DFT results

Sn5CdS6 (Cmm2, #35) / rev-vdW-DF2 / V/N: 24.9 Å³ per atom
GaIn2N3 (Cm, #8) / GFN1-xTB (tight binding) / V/N: 15.7 Å³ per atom
NbVC (P2/m, #10) / LDA / V/N: 12.0 Å³ per atom
LuAlO3 (P-3m1, #164) / PBEsol / V/N: 10.5 Å³ per atom
GaInAsSb (P3m1, #156) / LDA / V/N: 28.2 Å³ per atom
CaCdZn6S8 (P-42m) / PBE+D3(BJ) / V/N: 21.7 Å³ per atom
Ti5HfN6 (C2/m, #12), -0.8% uniaxial strain along [100] / MACE-MPA-0 (machine-learned potential) / V/N: 9.9 Å³ per atom
Ga2NAs (P-4m2, #115) / PET-OMat-S (machine-learned potential) / V/N: 17.1 Å³ per atom
ordered Ta0.2Nb0.8N (C2/m, #12), at 15 GPa / MACE-MPA-0 (machine-learned potential) / V/N: 10.6 Å³ per atom
Ta2O5 (Pmmn, #59) / PET-OMat-S (machine-learned potential) / V/N: 14.1 Å³ per atom; vs measured: Ta2O5 (Pmmm): volume 12.73 Å³/atom (diffraction)
InAlAsSb (Pmm2) / PET-OMat-S (machine-learned potential) / V/N: 29.7 Å³ per atom
ordered Ge1.5Si1.5N4 (R3, #146) / LDA / V/N: 10.3 Å³ per atom
Cd6SSe5 (P2/m, #10) / SevenNet-l3i5 (machine-learned potential) / V/N: 23.3 Å³ per atom
ZnMg10As (Amm2, #38) / SevenNet-l3i5 (machine-learned potential) (remark: doubtful: it relaxed to a cell whose proportions differ from the given one's by over 8%) / V/N: 21.6 Å³ per atom
ZrP2 (Pnma, #62), -1.5% uniaxial strain along [010] / PBEsol / V/N: 16.1 Å³ per atom; vs measured: unstrained ZrP2 (Pnma): volume 16.69 Å³/atom (diffraction)
PbAs2S4 (Pnma, #62), -2.25% uniaxial strain along [001] / PET-MAD-S 1.6 (machine-learned potential) / V/N: 23.7 Å³ per atom; vs measured: unstrained PbAs2S4 (Pnma): volume 23.16 Å³/atom (diffraction)
AgNiCo2 (R3m, #160) / MACE-MPA-0 (machine-learned potential) / V/N: 12.8 Å³ per atom
AlGa2N3 (P3m1, #156), +1.2% uniaxial strain along [11-20] / LDA / V/N: 10.8 Å³ per atom
SnSi2 (Fm-3m, #225) / LAK / V/N: 23.3 Å³ per atom
CdZn11 (Pmm2), +0.5% biaxial strain in the (100) plane / PBE / V/N: 15.8 Å³ per atom
In2Cu3Ag3 (Pmm2, #25) / PET-OMat-S (machine-learned potential) / V/N: 16.7 Å³ per atom
NaS (P63/mmc, #194) / LDA / V/N: 25.2 Å³ per atom; vs measured: NaS (R-3m): volume 26.23 Å³/atom (diffraction)
B3 HfN / PBE / V/N: 14.8 Å³ per atom; vs measured: HfN (Fm-3m): volume 11.53 Å³/atom (diffraction)
ordered W0.5Mo0.5N (P-3m1, #164), -0.5% biaxial strain in the (0001) plane / SevenNet-l3i5 (machine-learned potential) / V/N: 10.2 Å³ per atom